DFT results

r²SCAN run on ThNi₂B₂ in No. 15, treated as non-magnetic finished: calculated band gap = 0.00 eV
r2SCAN+U+rVV10 run on VTcBr₆ in No. 162 finished: density = 4.64 g/cm³, energy above competing phases = -29 meV/atom
r2SCANh run on PbSbO₂Br in No. 63 finished: volume = 20.0 Å³ per atom
r2SCAN+rVV10 run on PdPS in Pbcn finished: net moment = 0.00 μB per atom
r²SCAN run on Li₂AgP in No. 194 finished: density = 4.08 g/cm³, cohesive energy = 2.90 eV/atom, states at Fermi level = 0.06 per eV per atom
HSE run on TlC₄Cl in No. 1 finished: calculated band gap = 0.34 eV
r2SCAN+rVV10 run on GdCl₂ in No. 194 finished: net moment = 0.00 μB per atom
GGA-PBE run on CaF₂ in No. 194 finished: volume = 12.9 Å³ per atom [observed: CaF2 (Fm-3m): volume = 13.58 Å³/atom (diffraction)]
r2SCAN+rVV10 run on Tl₄Hg₃O₄ in No. 10 finished: net moment = 0.00 μB per atom
r²SCAN run on ordered Rb₀.₂Li₀.₈Br in No. 82 finished: net moment = 0.00 μB per atom
optB86b-vdW run on NaCuSe in P4/nmm finished: net moment = 0.00 μB per atom
GW (G0W0 from r2SCAN) run on CsAg₂AuTe₂ in No. 2, start: r²SCAN finished: calculated band gap = 1.62 eV
GGA-PBE run on WB in No. 62 finished: energy of formation = -0.34 eV per atom [observed: WB (α, tetragonal Bg α-MoB-type, I41/amd): formation enthalpy = -63 kJ/mol (298 K)]
r2SCAN+U run on KAgTiF₇ in No. 4 finished: net moment = 0.00 μB per atom
r²SCAN run on BaCo₂(AsO₄)₂ in No. 148 (remark: the magnetic order is undecided) finished: net moment = 0.46 μB per atom
HSE run on CaMgCu2As2 in P4/nmm finished: energy of formation = -0.66 eV per atom